[PET-OMAD-S (machine-learned potential)] Ga2AlP2As in #119: elastic constant C44 = 55.61 GPa, Poisson's ratio (Hill average) = 0.263, Vickers hardness (empirical estimate) = 6.351 GPa, longitudinal speed of sound in a polycrystal = 5.728 km/s, transverse speed of sound in a polycrystal = 3.248 km/s, elastic Debye temperature = 389.4 K
[r²SCAN] dicalcium nitride hydride in #164: calculated smallest direct gap = 2.161 eV
[GGA-PBEsol] PdIn3 in #63 (remark: without LO-TO splitting): highest zone-center phonon frequency = 209 cm-1
[OFR2] NaCl-type indium(III) arsenide, [110] axis strained uniaxially by -3% (remark: doubtful): energy relative to the unstrained cell = 6.127 meV/atom
[DD-RSH-CAM] Cs3H2I in #164: calculated band gap = 5.20 eV
[HSE] HfZr3O8 in #21, using the HfTi3O8 cell parameters: calculated band gap = 5.82 eV
[GGA-PBEsol] SrLa in #164, using the CaLa cell parameters: density of states within about 0.2 eV of the Fermi level = 1.361 states/eV per atom, Drude plasma energy (mean over directions) = 2.870 eV, Drude plasma energy (in the basal plane) = 2.913 eV, Drude plasma energy (along c) = 2.782 eV, resistivity times mean free path, ρλ (mean over directions) = 19.20 10⁻¹⁶ Ω m², resistivity times mean free path, ρλ (in the basal plane) = 19.28 10⁻¹⁶ Ω m²
[HSE] KRbLaYTe4 in #10: calculated band gap = 2.12 eV
[r²SCAN] Mo2RuNi in Cmmm: phonon-limited resistivity at 300 K = 13.0 μΩ cm
[GGA-PBEsol] BeMg3SeTe3 in #156: formation energy = -0.74 eV/atom
[r2SCAN+D3(BJ)-ATM] K2Li2TiSe4 in #21, +2.25% shear deformation between [100] and [001]: lowest optical phonon at the zone centre (negative if imaginary) = 36.66 cm⁻¹, mean electronic relative permittivity = 4.119, long-wavelength refractive index (mean over directions) = 2.030
[r²SCAN] MgLu3Y2 in #123: density of states within about 0.2 eV of the Fermi level = 1.365 states/eV per atom
[HISS] Hf2IrCo3 in #166 (remark: doubtful: the cells may be in different spin or electronic states, so their differences needn't come from the stated change; without LO-TO splitting): highest zone-center phonon frequency = 378 cm-1
[SCAN+rVV10] BaCa3Pd in #221: volume = 38.5 Å³/atom
[PET-MAD-S 1.6 (machine-learned potential)] HfNb3C2P2 in #156: volume = 14.0 Å³/atom
[r²SCAN] SrMg2Rh in #160: phonon-limited resistivity at 300 K = 21.7 μΩ cm
[DFT-LDA] Ru4Al3Ga in #229: volume = 12.9 Å³/atom
[r²SCAN] Na3ZnF6 in C2/m: density of states within about 0.2 eV of the Fermi level = 0.966 states/eV per atom, shear modulus (Hill average) = 17.17 GPa, Young's modulus (Hill average) = 46.43 GPa, Poisson's ratio (Hill average) = 0.352, longitudinal speed of sound in a polycrystal = 4.783 km/s, transverse speed of sound in a polycrystal = 2.283 km/s
[r²SCAN] Tl4InP3S3 in Pmm2: mean distance from Tl to its 4 nearest neighbours = 2.590 Å
[HSE] Sr3Sc2O6 in #139: calculated band gap = 4.05 eV
[HSE] LaScCu2O2Te2 in #99 (remark: doubtful): hole mass (harmonic mean over directions) = 0.443 m_e
[HISS] chalcopyrite zinc tin antimonide, +1.5% biaxial strain parallel to (110), zero out-of-plane strain: calculated smallest direct gap = 0.649 eV, energy relative to the unstrained cell = 5.348 meV/atom, mean in-plane stress, positive in tension = 1.788 GPa; vs experiment: unstrained ZnSnSb2 (I-42d): band gap = 0.4 eV
[MACE-MPA-0 (machine-learned potential)] TiRhCu in C2/c, +4.5% biaxial strain in the (010) plane: energy relative to the unstrained cell = 50.42 meV/atom, mean in-plane stress, positive in tension = 11.76 GPa
[PET-MAD-S 1.6 (machine-learned potential)] Au2Mg3 in R-3m: volume = 19.6 Å³/atom